DFT results

As measured, CrN (Pnma) has a bulk modulus of 262 GPa (powder, 295 K, synchrotron XRD in a diamond-anvil cell).
Q: What does GGA-PBE give for CrN in P63mc, hexagonal?
A: The bulk elastic modulus is 284 GPa.

Q: What does r²SCAN give for ScMoTcRu in F-43m, cubic?
A: The bulk elastic modulus is 226 GPa.

Q: What does r²SCAN give for Hf3ZrTiZn4 in I4mm, tetragonal (ISPIN = 1)?
A: The bulk elastic modulus is 121 GPa.

Task: estimate the r²SCAN result for Mo2FeB2 in P4/mbm.
Answer: bulk elastic modulus 288 GPa

Q: What does r²SCAN+U give for CoTaO4 in I41md, tetragonal?
A: The bulk elastic modulus is 226 GPa.

Q: What does r²SCAN give for YCo4B4 in P42/nmc?
A: The bulk elastic modulus is 237 GPa.

Q: What does r²SCAN+U give for monoclinic Sr2CoWO6?
A: The bulk elastic modulus is 149 GPa.

Task: estimate the r²SCAN+rVV10 result for RbLaO2 in R-3m, rhombohedral.
Answer: bulk elastic modulus 74 GPa

Q: What does r²SCAN+rVV10 give for RbScS2 in R-3m, rhombohedral?
A: The bulk elastic modulus is 55 GPa.

Task: estimate the r²SCAN result for GaAlB2O6 in C2/c, monoclinic.
Answer: bulk elastic modulus 255 GPa

Q: What does r²SCAN+rVV10 give for Cs2Te5 in Cmcm, orthorhombic?
A: The bulk elastic modulus is 17 GPa.

Task: estimate the r²SCAN+rVV10 result for TlP4F in P21/m.
Answer: bulk elastic modulus 32 GPa

Q: What does GGA-PBE give for CuO in P6222?
A: The bulk elastic modulus is 161 GPa.

Q: What does r²SCAN give for Ti2NiB2 in Immm, orthorhombic?
A: The bulk elastic modulus is 224 GPa.

In experiments on TaB (Cmcm), the bulk modulus is 302 GPa (compression measurement).
Task: estimate the GGA-PBE result for TaB in I41/amd.
Answer: bulk elastic modulus 288 GPa

Measurements on FeSe2 (Pnnm) find a bulk modulus of 121.6 GPa (marcasite-type orthorhombic, single crystal, 300 K, single-crystal X-ray microdiffraction in diamond anvil cell).
Task: estimate the GGA-PBE result for marcasite-type FeSe2.
Answer: bulk elastic modulus 120 GPa

Q: What does r²SCAN give for Sc3BeAl3Si2 in P-62m, hexagonal?
A: The bulk elastic modulus is 103 GPa.

Task: estimate the r²SCAN result for Pt5InSi in P4/mmm, tetragonal.
Answer: bulk elastic modulus 221 GPa

In experiments on N2O4 (ionic nitrosonium nitrate), the bulk modulus is 45 GPa (zero-pressure value from equation of state).
Q: What does r²SCAN+rVV10 give for N2O4 in P21/c, monoclinic?
A: The bulk elastic modulus is 13 GPa.

Task: estimate the r²SCAN+rVV10 result for NaLiCo2O4 in P63/mmc.
Answer: bulk elastic modulus 166 GPa

Task: estimate the r²SCAN+rVV10 result for Cs2HfF6 in P-3m1, trigonal.
Answer: bulk elastic modulus 30 GPa

Q: What does r²SCAN+rVV10 give for CsNa2I3 in Immm, orthorhombic?
A: The bulk elastic modulus is 14 GPa.

Q: What does r²SCAN+rVV10 give for Zn(ClO4)2 in R-3, rhombohedral?
A: The bulk elastic modulus is 24 GPa.

Q: What does r²SCAN give for ZrOsB in P-62m, hexagonal?
A: The bulk elastic modulus is 261 GPa.